DD-RSH-CAM run on tantalum(V) oxide [C2/m], (010) biaxial strain, ε = -1.5% finished: theoretical smallest direct gap = 6.380 eV; vs observed: unstrained Ta2O5 (Amm2): band gap 4.0 eV (powder, diffuse reflectance)